Task: estimate the r²SCAN result for Pd2K3O4 (space group Cmcm, no. 63).
Answer: average volume per atom 18 Å^3/atom

Task: estimate the r²SCAN result for OsUCsO6 (space group Imma, no. 74).
Answer: average volume per atom 17 Å^3/atom

Task: estimate the r²SCAN result for Sc7CCl12 (space group R3, no. 146).
Answer: average volume per atom 22 Å^3/atom

Task: estimate the r²SCAN result for Sr2Ag6P5 (space group I4/mmm).
Answer: average volume per atom 20 Å^3/atom

Task: estimate the r²SCAN result for SnZnLaCa (space group F-43m, no. 216).
Answer: average volume per atom 28 Å^3/atom

Q: What does r²SCAN give for YCo2Al8 (space group Pbam)?
A: The average volume per atom is 16 Å^3/atom.

Task: estimate the r²SCAN+rVV10 result for C6H6CuN8O4 (space group P2_1/c, no. 14).
Answer: average volume per atom 10 Å^3/atom
As measured, it has a volume of 10.44 Å³/atom (293 K, diffraction).

Task: estimate the r²SCAN result for Mg7Ga (space group I4/mmm).
Answer: average volume per atom 21 Å^3/atom

Q: What does r²SCAN+U give for Co3Mg2CuO8 (space group R3m, no. 160)?
A: The average volume per atom is 10 Å^3/atom.

Q: What does r²SCAN+U give for Co2Ag2F7 (space group I4_1/amd, no. 141)?
A: The average volume per atom is 13 Å^3/atom.

Q: What does r²SCAN give for Sn12Co4La (space group Im-3, no. 204)?
A: The average volume per atom is 23 Å^3/atom.

Task: estimate the r²SCAN result for Ga4In3Ba2Ge (space group P-4m2, no. 115).
Answer: average volume per atom 26 Å^3/atom

Q: What does r²SCAN give for MoRh6Pt (space group P4/mmm)?
A: The average volume per atom is 14 Å^3/atom.

Task: estimate the r²SCAN+U result for V2NpPoO8 (space group Cm, no. 8).
Answer: average volume per atom 14 Å^3/atom

Task: estimate the r²SCAN result for La2ScIr4Ge3 (space group P-4m2).
Answer: average volume per atom 19 Å^3/atom

Task: estimate the r²SCAN result for PdZnTlF6 (space group Imma, no. 74).
Answer: average volume per atom 16 Å^3/atom

Q: What does r²SCAN give for TbHoO4H2 (space group Pm, no. 6)?
A: The average volume per atom is 11 Å^3/atom.

Q: What does r²SCAN give for Sr2PdPt3Sb4 (space group P-4m2)?
A: The average volume per atom is 23 Å^3/atom.

Task: estimate the r²SCAN result for YNi3ZnAl (space group P2/m).
Answer: average volume per atom 15 Å^3/atom

Task: estimate the r²SCAN+rVV10 result for GaBa2Sb2 (space group Ibam, no. 72).
Answer: average volume per atom 36 Å^3/atom

Q: What does r²SCAN give for SrMgBe2F8 (space group C2/m)?
A: The average volume per atom is 12 Å^3/atom.

Task: estimate the r²SCAN+U result for Pu3AlRb2O12 (space group C2/m, no. 12).
Answer: average volume per atom 16 Å^3/atom

Task: estimate the r²SCAN result for EuK3F7 (space group Cm, no. 8).
Answer: average volume per atom 19 Å^3/atom

Q: What does r²SCAN+rVV10 give for AuAlAt4 (space group I-4)?
A: The average volume per atom is 40 Å^3/atom.